Q: What does DFT (LDA) give for cubic TiScBa2O6 in Fm-3m?
A: The B_0 is 165 GPa.

Task: estimate the GAM result for Cu2HgTiS4 in I-42m.
Answer: formation energy per atom -0.38 eV atom⁻¹

Task: estimate the PET-OMAD-S (machine-learned potential) result for tetragonal TiGeO4 in I-4m2 (ε_biax = -2% in the (001) plane).
Answer: volume per atom 10.9 Å³/atom

Task: estimate the DFT-PBEsol result for cubic GaSbO4 in F-43m.
Answer: Voigt–Reuss–Hill shear modulus 19.34 GPa, Hill-averaged Young's modulus 54.09 GPa, C11 101.2 GPa, C12 82.48 GPa and C44 31.26 GPa

Task: estimate the PET-OMat-S (machine-learned potential) result for hexagonal Ni6TaSi4 in P-6m2.
Answer: Voigt–Reuss–Hill shear modulus 74.17 GPa, Hill-averaged Young's modulus 197.4 GPa, C11 273.2 GPa, C12 146.5 GPa, C13 157.2 GPa and C33 280.0 GPa

Q: What does mBEEF give for trigonal Zn2Au2YMg in P-3m1?
A: The formation energy per atom is -0.70 eV atom⁻¹.

Q: What does DFT-PBEsol give for rhombohedral ScGa5InP7 in R3m?
A: The formation energy per atom is -0.42 eV atom⁻¹.

Task: estimate the DFT-r2SCAN result for CaHfN2 in R-3m.
Answer: Voigt–Reuss–Hill shear modulus 142.6 GPa, Hill-averaged Young's modulus 340.2 GPa, C11 402.4 GPa, C12 90.65 GPa and C13 75.29 GPa

Experiment gives Al0.2In0.8P (P63mc) a band gap of 1.8 eV (nanostructure, 300 K, broad cathodoluminescence peak assigned to the shell).
Q: What does DFT-HSE06 give for orthorhombic AlIn4P5 in Imm2?
A: The theoretical band-gap energy is 1.79 eV.

Q: What does r²SCAN+D3(BJ) give for trigonal SnHfSe2Te2 in P-3m1 (under uniaxial strain of -3.6% in the [0001] direction, other dimensions fixed)?
A: The average DOS within approximately ±0.2 eV of the Fermi level is 0.138 states/eV per atom, the strain energy E_s is 4.507 meV per atom and the axial stress under uniaxial loading (tensile positive) is -1.526 GPa.

Q: What does DFT-r2SCAN give for FrInO2 in I-42d (+1% uniaxial strain along [100])?
A: The length of lattice vector c is 8.481 angstrom, the mass per unit volume is 7.007 g/cm³, the ⟨d_NN⟩ is 2.329 angstrom, the d_min(O–first shell) is 2.061 angstrom, the distance from oxygen to the furthest atom in its first coordination sphere is 2.064 angstrom and the mean strain normal to the load axis is -0.462 %.

Task: estimate the MVS result for trigonal TiLiCsF6 in P312.
Answer: theoretical band-gap energy 5.53 eV

Task: estimate the DFT-PBEsol result for tetragonal HgMgSiGeAs4 in I-4.
Answer: elastic-constant Debye temperature T_D 261.7 K

Task: estimate the DFT-r2SCAN result for tetragonal CuIrMg4 in I422.
Answer: formation energy per atom -0.28 eV atom⁻¹

Task: estimate the DFT-PBEsol result for tetragonal KMg4SbBi2 in P4/mmm (uniaxial strain ε = +0.8% along [001]).
Answer: frequency of the lowest Γ-point optical mode (negative values denote imaginary frequencies) 41.41 cm^-1

Task: estimate the DFT-HSE06 result for tetragonal Ga2Rh in I4/mcm (remark: doubtful).
Answer: average DOS within approximately ±0.2 eV of the Fermi level 0.376 states/eV per atom, Voigt–Reuss–Hill shear modulus 59.92 GPa, Hill-averaged Young's modulus 156.7 GPa and ν_VRH 0.308

When unstrained Ga2Se2Te (I41md) is measured, the volume is 28.26 Å³/atom (diffraction).
Q: What does DFT-PBEsol give for tetragonal Ga2Se2Te in I41md (ε_biax = +1.5% in the (100) plane)?
A: The volume per atom is 28.9 Å³/atom.

Task: estimate the DFT-HSE06 result for orthorhombic Ca4SbCl5 in Immm.
Answer: theoretical band-gap energy 2.06 eV

Task: estimate the TASK result for AlPbO3 in P-31m.
Answer: theoretical band-gap energy 0.73 eV

Task: estimate the DFT-HSE06 result for trigonal TaVP2 in P-3m1 (with the lattice vectors of VWP2).
Answer: average DOS within approximately ±0.2 eV of the Fermi level 0.312 states/eV per atom

Q: What does WC give for cubic Pd7Mn in Fm-3m (remark: not the ground state)?
A: The total magnetic moment per atom is 0.69 μ_B/atom.

Task: estimate the PBEsol+SOC result for tetragonal AcCsF4 in P4/mmm.
Answer: volume per atom 20.5 Å³/atom

Q: What does DFT-PBEsol give for triclinic SnCoCl5F in P1 (pressurized to 2 GPa)?
A: The frequency of the lowest Γ-point optical mode (negative values denote imaginary frequencies) is 82.36 cm^-1.

Q: What does MACE-MPA-0 (machine-learned potential) give for monoclinic SnY4Ge3 in Cm?
A: The B_0 is 74 GPa.